[PBE0-1/3] Cd5ZnSSe5 (P3m1): calculated smallest direct gap = 2.794 eV
[rVV10] Ge8H26Al2N4 (P-1): calculated smallest direct gap = 3.097 eV
[HSE06+D3] InGaAl4Se6 (Cm), +3.38% shear strain between [010] and [001]: calculated smallest direct gap = 2.514 eV, energy relative to the unstrained cell = 0.793 meV/atom, shear stress = 0.289 GPa
[PBEsol] KHSe (P21/m), on the lattice of RbHSe: calculated smallest direct gap = 2.406 eV
[GW (G0W0 from r²SCAN)] Cd4Zn2S3Te3 (Cm): calculated smallest direct gap = 1.152 eV
[r²SCAN0] Hg2Be4Se3Te3 (P3m1): calculated smallest direct gap = 1.481 eV
[WC] InGaS3 (P6_1), +1% biaxial strain in the (0001) plane: calculated smallest direct gap = 2.048 eV; vs measured: unstrained InGaS3 (P61): band gap = 2.73 eV (imaging spectroscopic ellipsometry)
[HSE06] LuScCu2O2Se2 (P4mm), at 10 GPa: calculated smallest direct gap = 2.716 eV
[PBEsol] Y6WS12 (R-3): calculated smallest direct gap = 0.712 eV
[GLLB-SC] tetragonal scheelite bismuth vanadium tetraoxide, -1% uniaxial strain along [001]: calculated smallest direct gap = 3.546 eV
[r²SCAN] MgZn2O3 (I-4m2), -1% biaxial strain in the (110) plane: calculated smallest direct gap = 1.943 eV; vs measured: MgZn2O3 (alloy, P63mc): band gap = 3.99 eV (film, optical transmission)
[HSE12s] Ge2SeTe, sheet, +1.5% uniaxial strain along a shortest lattice vector: calculated smallest direct gap = 1.022 eV, hole mass (harmonic mean over directions) = 0.112 m_e
[GW (G0W0 from HSE06)] C6H14N4O4S2 (P-1), at 2 GPa: calculated smallest direct gap = 5.762 eV
[HSE06+D3(BJ)] phenanthrene (C14H10), at 4 GPa: calculated smallest direct gap = 3.293 eV
[B1WC] AgAuCaO2 (C2/c): calculated smallest direct gap = 2.467 eV
[HSE06] BaSrZr3O8 (Cm): calculated smallest direct gap = 5.810 eV